We ran revPBE on orthorhombic B₄Co₂Mo (#71) and found that its calculated energy gap is 0.00 eV. We ran PET-OMat-S (machine-learned potential) on tetragonal CoRu (#123) and found that its mean atomic volume is 12.2 A^3/atom. We ran r2SCAN meta-GGA on cubic perovskite Cl₃CsPb and found that its lattice constant a is 5.673 Å, its ρ is 4.060 g/cc, its mean nearest-neighbor separation is 3.072 Å and its mean bond length at the Pb site for 6-fold coordination is 2.837 Å. As measured, Cl3CsPb (Pm-3m) has a = 5.605 Å (diffraction) and a density of 4.168 g/cm³ (cubic perovskite, 323 K, X-ray). We ran DFT (PBE) on rhombohedral Cs₂FH (#166) (remark: doubtful) and found that its bulk modulus B_0 is 14 GPa. When orthorhombic AlAs₅Ga₂In₂(100) (#44) (d_slab = 6.2 Å) is calculated with DFT (PBEsol) (remark: doubtful: the gap is so narrow that the bands may be crossed or inverted), the calculated energy gap is 0.05 eV. We ran PBEsol+D3(BJ) on the (10-10) surface of wurtzite AlN (P63mc) (10.8 Å film) and found that its VBM depth below vacuum is 5.69 eV. Measurements on AlN (P63mc) find an ionisation energy of 9.5 eV (air-exposed epitaxial film, unchanged after sputter and anneal, synchrotron ARUPS). We ran PET-OMat-S+D3(BJ) (machine-learned potential) on trigonal Ga₆In₂SbSe₅Te₂ (#156) (middle pair) and found that its pairwise interaction energy ΔE_int (positive = repulsive) is 0.587 eV. When the (010) surface of NbAs2 (C2/m) (3.4 Å film) is calculated with SevenNet-0 (machine-learned potential), the surface energy is 0.85 J m-2. We ran mBJ on monoclinic Al₃As₅GaIn₂Sb (#8) and found that its calculated energy gap is 1.30 eV. We ran DFT (PBE) on a (001) thin film of Cu₂Sb (approx. thickness 12 Å, As instead of the outermost Sb) and found that its electronic density of states near the Fermi level (within about 0.2 eV) is 0.440 states/eV per atom. We ran DFT (PBE) on a neutral Al vacancy (V_Al) in hexagonal AlC₂GeTi₄ (#187) (biaxial ε_∥ = -1.2%, (0001) plane in the ordered lattice's basis, cell size 32 atoms, μ_i at pure-element values) and found that its formation energy is 2.99 eV. We ran DFT (PBE) on an atomically thin sheet of Al₂H₂O₃S (remark: doubtful: the cell and its end members may not have kept one structure) and found that its ΔE_mix vs. isostructural 2D HAlO₂ and 2D HAlS₂ is 24.92 meV/atom. We ran DFT (PBEsol) on anti-CdI2-type CTa₂ and found that its lattice constant a is 3.097 Å and its lattice parameter c is 4.923 Å. Experimentally, it has a = 3.097, c = 4.94 Å. When gamma-AlTi (#123) is calculated with DFT (PBE), the electronic density of states near the Fermi level (within about 0.2 eV) is 0.906 states/eV per atom and the average band velocity magnitude at E_F is 3.695 10⁵ m/s. We ran r2SCAN meta-GGA on TbYGa4 (P6/mmm) and found that its maximum local spin moment is 6.020 μ_B. When orthorhombic GeRh(001) (#62) (d_slab = 13.0 Å) is calculated with r2SCAN meta-GGA, the calculated energy gap is 0.00 eV. As measured, bulk GeRh (Pnma) has a band gap of 0 eV (a metal, no gap). When orthorhombic CdInNi₂Zr (#65) is calculated with r2SCAN meta-GGA, the calculated energy gap is 0.00 eV. When a neutral Co vacancy (V_Co) in cubic Co₃Fe₄Pd (#229) (simulation box of 32 atoms) is calculated with DFT (PBEsol), the mean radial displacement of the defect's first coordination shell (positive outward) is -0.115 Å and the largest displacement of a host atom is 0.115 Å. We ran LAK on HfZrN2 (Pmma) (remark: doubtful: it includes the strain energy of another functional's geometry) and found that its E_f is -1.78 eV per atom. When the (110) surface of chalcopyrite NaPN2 (I-42d) (10.5 Å film) is calculated with DFT-LDA, the electron affinity is 2.61 eV. We ran SevenNet-0 (machine-learned potential) on rhombohedral Cl₁₂CsIn₂Li₂Rb₃ (#160) and found that its largest normal-mode wavenumber at the simulation cell's Brillouin-zone center is 298.1 cm-1 and its mixing energy relative to Cs₂LiInCl₆ and Rb₂LiInCl₆ in the R-3m structure is 0.499 meV/atom. We ran DFT (PBE) on orthorhombic ordered AlP₀.₆As₀.₄(100) (#44) (d_slab = 7.9 Å) and found that its VBM depth below vacuum is 5.59 eV. When an atomically thin sheet of monoclinic HfSSe (#8) (layer count 2) is calculated with DFT (PBE) (remark: doubtful), the VBM depth below vacuum is 5.93 eV. We ran DFT (PBE) on orthorhombic AlAsTi(010) (#43) (d_slab = 11.1 Å) and found that its electronic density of states near the Fermi level (within about 0.2 eV) is 0.698 states/eV per atom.